trigonal NiCu$_{7}$In$_{4}$ in No. 164, pressure: 16 GPa
functional: revTPSS
theoretical electronic band gap: 0.00 eV

Ce2CuS4 in I4/mmm
functional: SevenNet-0 (machine-learned potential)
volume per atom: 21.4 Å³ per atom

hexagonal MoP in No. 194
functional: LDA
volume per atom: 14.0 Å³ per atom
lab value: MoP (P-6m2): volume 14.35 Å³/atom (diffraction)

rhombohedral Mg$_{2}$BiCl in No. 160
functional: MACE-MPA-0 (machine-learned potential)
formation energy per atom: -0.61 eV atom⁻¹

tetragonal PbTiO3 in P4mm
functional: PBEsol
unit-cell parameter a: 3.875 Å
ρ: 7.998 g/cc
mean nearest-neighbor separation: 1.999 Å
minimum first-shell coordination distance d$_{min}$ of Pb: 2.509 Å
maximum first-shell Pb–neighbour separation r$_{max}$: 2.782 Å
lab value: a = 3.899, c = 4.153 Å (tetragonal perovskite, 298 K), density 7.999 g/cm³ (tetragonal, single crystal)

orthorhombic ordered Hf$_{0.25}$Ti$_{0.75}$O$_{2}$ in No. 21
functional: PBEsol
formation energy per atom: -3.22 eV atom⁻¹

cubic Al$_{2}$PdAu in No. 225
functional: LDA
near-Fermi-level density of states (DOS, window half-width ≈ 0.2 eV): 0.206 states/eV per atom
mean Fermi speed: 12.52 10⁵ m/s
G$_{VRH}$: 37.63 GPa
E$_{Hill}$: 105.0 GPa
C$_{11}$: 188.5 GPa
C$_{12}$: 157.8 GPa

monoclinic Al$_{6}$Ga$_{2}$P$_{7}$N in No. 8, [001]–[010] shear strain: +1.5%
functional: PBE
mean nearest-neighbor separation: 2.236 Å
minimum first-shell coordination distance d$_{min}$ of Al: 1.953 Å

monoclinic ordered Ge$_{2.5}$Sn$_{0.5}$N$_{4}$ in No. 6
functional: PET-OMat-S (machine-learned potential)
formation energy per atom: -0.01 eV atom⁻¹

rhombohedral SnGe$_{2}$Pb$_{2}$ in No. 160
functional: PET-OMAD-S (machine-learned potential)
C$_{44}$: 12.36 GPa
Poisson's ratio (Voigt–Reuss–Hill average): 0.365
longitudinal wave velocity of the polycrystalline aggregate: 2.791 km/s
polycrystalline shear wave velocity: 1.288 km/s
elastic Debye temperature θ$_{D}$: 135.9 K

4H-SiC, (0001) in-plane biaxial strain of +2.25%
functional: PBE
theoretical electronic band gap: 2.10 eV
lab value: unstrained SiC (4H, P63mc): band gap 3.26 eV (below 5 K)

tetragonal Sr$_{2}$SO in No. 123
functional: SevenNet-0 (machine-learned potential)
volume per atom: 23.0 Å³ per atom